Formula, Space group, Case, Method, Remark, Result, experimental value
Mg2Pd2Al, Immm, -, MACE-MPA-0 (machine-learned potential), -, cell volume per atom 17.7 A^3/atom, -
MgAg2ZrSe4, I-42m, -, r²SCAN, -, electron band mass 1.01 m0, -
ordered In0.75Al0.25P, I-42m, (100) in-plane biaxial strain of -0.8%, HSE06, -, calculated lowest direct band-gap energy E_dir 2.011 eV, "In0.75Al0.25P (alloy, P63mc): band gap 2.05 eV (nanostructure, 300 K, cathodoluminescence)"
ordered YSc0.5In0.5N2, Cmmm, "ε_[010] = -1%, uniaxial", GGA-PBEsol, -, cell volume per atom 13.1 A^3/atom, -
wurtz-stannite Cu2ZnSiS4, -, "ε_[001] = +1.5%, uniaxial", r²SCAN, -, static dielectric constant κ 8.9, -
Ba4SbI4Cl, Immm, -, HSE06, doubtful: the cell and its end members may not have kept one structure, Ba4SbI5–Ba4SbCl5 mixing energy (C2/m endmembers as reference) 23.83 meV atom⁻¹, -
LaMoN3, P21/m, -, GGA-PBEsol, -, highest Γ-point phonon frequency of the simulation cell 922.5 1/cm, -
Ti7MnGe4, C2/m, -, GGA-PBEsol, -, cell volume per atom 15.1 A^3/atom, -
Ca2MgTe2S, Immm, -, r²SCAN+D3(BJ)-ATM, doubtful: it includes the strain energy of another functional's geometry, Ca2MgS3–Ca2MgTe3 mixing energy (Immm endmembers as reference) 45.40 meV atom⁻¹, -
SrMgAg, P4/nmm, -, LDA, -, density of electronic states g(E) within roughly 0.2 eV on either side of the Fermi level 0.637 states/eV per atom, -
BaSrCu3O5, Amm2, (001) in-plane biaxial strain of -2%, r²SCAN+rVV10, -, density of electronic states g(E) within roughly 0.2 eV on either side of the Fermi level 0.311 states/eV per atom; energy difference ΔE with respect to the unstrained lattice 5.898 meV atom⁻¹; average of the two in-plane principal stresses (tension taken as positive) -3.354 GPa, -
FeNi3, P4/mmm, -, MACE-MPA-0 (machine-learned potential), not the ground state, highest Γ-point phonon frequency of the simulation cell 267.6 1/cm, -
KLuRuH6, F-43m, -, PBEsol+SOC, -, calculated lowest direct band-gap energy E_dir 2.298 eV, -
RbNaS, P4/nmm, "ε_[001] = -0.5%, uniaxial", HSE06@PBE, -, calculated lowest direct band-gap energy E_dir 3.550 eV, -
MnPd3, R-3m, -, BEEF-vdW, -, total magnetic moment per atom 1.17 μB/atom, -
Ti3Ru, Immm, (001) in-plane biaxial strain of +2%, LDA, -, density of electronic states g(E) within roughly 0.2 eV on either side of the Fermi level 1.176 states/eV per atom; avg. Fermi velocity vF 2.507 10⁵ m/s, -
La3YLu2Sb3Bi3, Cm, -, r²SCAN, -, cell volume per atom 32.7 A^3/atom, -
LuMo5, P4/mmm, -1% uniaxial strain along [100], GGA-PBEsol, without LO-TO splitting, highest phonon wavenumber at q = 0 (without LO–TO splitting) 263 1/cm, -
Cd5PbSe4Te2, P3m1, -, GGA-PBEsol, -, electron band mass 0.13 m0, -
Cs2Pd2PtSe4, Fmmm, -, r²SCAN, -, lattice constant a 6.520 Å; length of lattice vector b 11.37 Å; cell length c 14.41 Å; crystal density 6.156 g/cm^3; average distance from each atom to its closest neighbor 2.768 Å; shortest bond length from Cs to its first coordination sphere 3.805 Å, -
B11 TiAg, -, "ε_[110] = +1.6%, uniaxial", r²SCAN, without LO-TO splitting, highest phonon wavenumber at q = 0 (without LO–TO splitting) 300 1/cm, -
VTl2F4, I4/mmm, -, PET-OMat-S (machine-learned potential), -, cell volume per atom 18.2 A^3/atom, -
Zr3AlC, Pm-3m, in the Ti3AlC lattice, HSE06, without LO-TO splitting, highest phonon wavenumber at q = 0 (without LO–TO splitting) 841 1/cm, -
Sc6O, P-31m, -1.5% uniaxial strain along [0001], GGA-PBEsol, -, lowest zone-centre optic mode frequency (negative when imaginary) 157.0 1/cm, -